HfTa3Si2 (space group Fmm2, orthorhombic)
functional: DFT-r2SCAN
magnetization M: 0.00 μB/atom

Sr6Y2Al4O15 (space group P2/c)
functional: G0W0 from r2SCAN (with r2SCAN's spin-orbit coupling added)
theoretical G0W0+SOC direct band gap: 6.77 eV
theoretical G0W0+SOC direct–fundamental gap difference: 0.00 eV

FeB4 (space group Pnnm, orthorhombic)
functional: DFT-r2SCAN
cell volume per atom: 7.1 A^3/atom
experiment: volume = 7.28 Å³/atom (diffraction)

SeOF2 (space group Pca21, orthorhombic)
functional: r2SCAN+rVV10
cell volume per atom: 15.4 A^3/atom
experiment: volume = 16.44 Å³/atom (diffraction)

Cu2Al2TeS3 (space group C2, monoclinic)
functional: DFT-r2SCAN
cell volume per atom: 20.4 A^3/atom

HfZr2N4 (space group Cmcm)
functional: DFT-r2SCAN
shear modulus μ: 119 GPa
tensile modulus: 305 GPa

Th2C (space group R-3m, rhombohedral), no spin
functional: DFT-r2SCAN
bulk elastic modulus: 61 GPa

Ag2CdGeS4 (space group Pmn21)
functional: DD-RSH-CAM with spin-orbit coupling
theoretical band gap Eg: 2.28 eV
experiment: Ag2CdGeS4 (Pna21): optical gap = 2.32 eV (at an unstated temperature, by diffuse reflectance spectroscopy)

Hf3Nb2B6 (space group Cmmm, orthorhombic)
functional: DFT-r2SCAN
calculated density: 10.31 g/cm³
E_compound − E_competing phases: 7 meV atom⁻¹
crystal binding energy relative to isolated atoms: 7.18 eV atom⁻¹
D(EF): 0.25 per eV per atom

Cd4ZnO5 (space group Cmc21, orthorhombic)
functional: DFT-HSE06
cell volume per atom: 15.3 A^3/atom

hexagonal BaTcO3
functional: DFT-r2SCAN
largest atom-resolved magnetic moment: 1.46 μ_B
net magnetization: 0.00 T
energy change from FM to the most stable non-FM ordering: -307 meV per magnetic atom

(111) MnB4 surface (space group Im-3m, cubic), no spin
functional: DFT-r2SCAN
surface energy per unit area: 0.11 J/m^2

C2N2S3 (space group Pnma, orthorhombic)
functional: r2SCAN+rVV10
theoretical band gap Eg: 2.61 eV

(010) Y3Si surface (space group Pnma, orthorhombic)
functional: DFT-r2SCAN
surface energy per unit area: 1.17 J/m^2

Cu2Sb-type MnAlGe (space group P4/nmm, tetragonal)
functional: PBEsol+DMFT at 600 K with a fixed double counting, paramagnetic
paramagnetic DMFT band gap: 0.0 eV
largest DMFT instantaneous on-site magnetic moment (z component): 2.71 μ_B
long-lived local magnetic moment (DMFT): 2.15 μ_B
experiment: band gap = 0 eV (metallic, no gap)

Na3BP2 (space group P21/c, monoclinic)
functional: r2SCAN+rVV10
shear modulus μ: 10 GPa
tensile modulus: 28 GPa

MgV5O10 (space group P1)
functional: r2SCAN+U
largest atom-resolved magnetic moment: 1.46 μ_B
net magnetization: 0.47 T
energy change from FM to the most stable non-FM ordering: 3 meV per magnetic atom

ScAsTe (space group P4/nmm, tetragonal)
functional: DFT-HSE06
theoretical band gap Eg: 0.00 eV

Hf2NbAl (space group Fm-3m, cubic)
functional: DFT-r2SCAN
calculated density: 10.23 g/cm³
E_compound − E_competing phases: 107 meV atom⁻¹
crystal binding energy relative to isolated atoms: 5.85 eV atom⁻¹
D(EF): 0.84 per eV per atom

AcVO4 (space group P21/c)
functional: r2SCAN+U
bulk elastic modulus: 98 GPa

L21 Co2HfAl
functional: DFT-r2SCAN
bulk elastic modulus: 162 GPa

half-Heusler ZrPtPb
functional: DFT-r2SCAN
maximum thickness-shear mode (TSM) coupling k²: 0.3 %
largest thin-film transverse piezoelectric coefficient e31,f: 0.20 C/m2
largest ratio of the squared effective piezoelectric coefficient e31,f to the absolute permittivity: 0.2 GPa

P4O7Se (space group P-1, triclinic)
functional: r2SCAN+D4
calculated density: 2.75 g/cm³
E_compound − E_competing phases: 100 meV atom⁻¹

Ca2RuIrO6 (space group C2/m, monoclinic)
functional: DFT-r2SCAN
cell volume per atom: 11.2 A^3/atom

(111) PtCrSbO6 surface (space group P42nm, tetragonal)
functional: r2SCAN+U
remark: may be polar
surface energy per unit area: 1.74 J/m^2

TiMoB2 (space group Pmc21, orthorhombic)
functional: DFT-r2SCAN
shear modulus μ: 224 GPa
tensile modulus: 528 GPa

(30-31) hexagonal Sc3In surface (space group P63/mmc, hexagonal)
functional: DFT-r2SCAN
surface energy per unit area: 1.27 J/m^2

Zn4SeS3 (space group I-42m, tetragonal)
functional: DFT-HSE06
theoretical direct gap Eg^dir: 3.09 eV

MnAl4 (space group I4/m)
functional: DFT-r2SCAN
shear modulus μ: 43 GPa
tensile modulus: 111 GPa

Zn2TeSe (space group R3m, rhombohedral)
functional: G0W0 from HSE06
min. Eg^dir (G0W0, HSE06 start): 2.02 eV
Eg^dir − Eg (HSE06+G0W0): 0.00 eV
experiment: ZnSe0.5Te0.5 (alloy, F-43m): band gap = 2.12 eV

FeNiSb4 (space group P2/m)
functional: PBEsol+DMFT at 600 K with a fixed double counting, paramagnetic
paramagnetic DMFT band gap: 0.0 eV
m*/m_band (DMFT): 2.12
electronic specific heat coefficient γ per formula unit from dynamical mean-field theory: 21.3 mJ/(mol K²)
largest DMFT instantaneous on-site magnetic moment (z component): 1.78 μ_B
long-lived local magnetic moment (DMFT): 0.73 μ_B

NaCo(SO4)2 (space group C2/m, monoclinic), no spin
functional: r2SCAN+rVV10
shear modulus μ: 46.3 GPa
tensile modulus: 111 GPa